La$_2$CuGe$_2$ in C2/m, no. 12 was studied in r2SCAN meta-GGA, where its average volume per atom equals 24 Å³/atom. ThAg2P2 in P-3m1 was studied in HSE06 hybrid DFT, where its theoretical VBM–CBM gap equals 1.4 eV. SrCaHg$_2$ in Fm$\bar{3}$m, no. 225 was studied in r2SCAN meta-GGA, where its average volume per atom equals 29 Å³/atom. Within r2SCAN meta-GGA, BaCu4As2 in R-3m is found to have a theoretical VBM–CBM gap of 0.0 eV. Within r2SCAN meta-GGA, Cd$_4$Tl$_3$ in R$\bar{3}$m, no. 166 is found to have a mass per unit volume of 9.61 g/cc, an energy of cohesion of 1.47 eV per atom and a D(E$_F$) of 0.423 per eV per atom. OsSe$_2$ in Pnnm, no. 58 (temperature: 300) was studied in r2SCAN meta-GGA, where its lattice thermal conductivity along the most conductive direction at 300 K (BTE, r2SCAN) equals 37.81 W m-1 K-1, its κ$_{lat}$ along the lowest-conductivity axis (T = 300 K, r²SCAN) equals 24.70 W m-1 K-1, its maximum-to-minimum directional phonon thermal conductivity ratio at 300 K from the r²SCAN functional equals 1.5, its isotopically pure average lattice thermal conductivity at 300 K (r2SCAN, BTE) equals 31.85 W m-1 K-1, its r2SCAN average phonon linewidth-to-frequency ratio at 300 K equals 0.2 % and its wave-like tunneling fraction of the lattice thermal conductivity at 300 K from the Boltzmann transport equation with r2SCAN equals 0.0 %. RbWO3F in Cm was studied in at 0 K, r²SCAN, where its largest clamped electro-optic coefficient equals 62.38 pm/V, its n³r^S in the optimum orientation equals 489.1 pm/V and its largest clamped electro-optic figure of merit n³r/ε with ε along the field equals 18.21 pm/V. Within r²SCAN+rVV10, NbI$_3$Cl$_2$ in Imm2, no. 44 is found to have a mass per unit volume of 3.97 g/cc, an energy relative to the most stable decomposition products of 62 meV/atom and an energy of cohesion of 3.18 eV per atom. Within r²SCAN+rVV10, Cs$_2$CuGeBr$_2$Cl$_4$ in I4/mmm, no. 139 is found to have a magnetization M of 0.0 μB per atom. Within r2SCAN meta-GGA, LiYZnAl in F$\bar{4}$3m, no. 216 is found to have an average volume per atom of 20 Å³/atom. Within r2SCAN meta-GGA, CsClO$_3$ in R3m, no. 160 is found to have an average volume per atom of 20 Å³/atom. As measured, it has a volume of 19.67 Å³/atom (298 K, diffraction). Within r2SCAN meta-GGA, Sc$_2$OsAg in Fm$\bar{3}$m, no. 225 is found to have a mass per unit volume of 9.07 g/cc, an energy relative to the most stable decomposition products of 77 meV/atom, an energy of cohesion of 5.15 eV per atom and a D(E$_F$) of 0.58 per eV per atom. Within r2SCAN meta-GGA, ScIr$_2$P$_2$ in P$\bar{3}$m1, no. 164 is found to have a magnetization M of 0.0 μB per atom. TiPd5Cd2 in I4/mmm was studied in r2SCAN meta-GGA, where its mass per unit volume equals 10.54 g/cc, its energy relative to the most stable decomposition products equals 48 meV/atom, its energy of cohesion equals 3.93 eV per atom and its D(E$_F$) equals 0.45 per eV per atom. Within r²SCAN, from the optical spectrum, Ba5Ac2Nb16O40 in Pm (wavelength: 555, thickness: 200) is found to have a plasma frequency of the Drude term of 2.16 eV. Within r²SCAN+rVV10 with independent particles and r²SCAN+rVV10's gap, at long wavelengths, hexagonal Na3Sb in P63/mmc is found to have a long-wavelength birefringence in the independent-particle approximation of 0.017 and a static refractive index in the independent-particle approximation of 2.77. Sn$_2$SiS$_4$ in C2/c, no. 15 was studied in r²SCAN+rVV10, where its average volume per atom equals 26 Å³/atom. Suzuki-type Li$_6$MgBr$_8$ was studied in r2SCAN meta-GGA, where its mass per unit volume equals 3.54 g/cc, its energy relative to the most stable decomposition products equals 4 meV/atom and its energy of cohesion equals 3.19 eV per atom. Within r2SCAN meta-GGA, TiGa$_2$Ge in I4/mmm, no. 139 is found to have an average volume per atom of 16 Å³/atom. Within r²SCAN+rVV10, CrSBr in I4$_1$md, no. 109 is found to have an average volume per atom of 21 Å³/atom. Within an independent-particle absorption spectrum (r²SCAN+rVV10, shifted to HSE06's gap), Cs4Br9Cl3 in Pm (gap: HSE06, wavelength: 589, thickness: 500) is found to have a theoretical energy of the absorption threshold above the fundamental gap of 0.06 eV, a RI at 589 nm of 2.11 and a birefringence at 589 nm of 0.758. Within GGA-PBEsol, Ni$_3$B in Pnma, no. 62 is found to have a PBEsol orientation-averaged coefficient of linear thermal expansion α at 300 K in the full quasiharmonic approximation of 10.0 ppm/K and a fraction of the positive expansion contribution compensated by NTE modes (mode Grüneisen parameter γ$_i$ < 0) at 300 K, calculated with PBEsol of 0.0 %. LiPrHoAl in F$\bar{4}$3m, no. 216 was studied in r2SCAN meta-GGA, where its average volume per atom equals 26 Å³/atom. Na$_2$Sr$_2$Hg in I4/mmm, no. 139 was studied in r2SCAN meta-GGA, where its mass per unit volume equals 3.64 g/cc, its energy relative to the most stable decomposition products equals 0 meV/atom, its energy of cohesion equals 1.49 eV per atom and its D(E$_F$) equals 0.52 per eV per atom.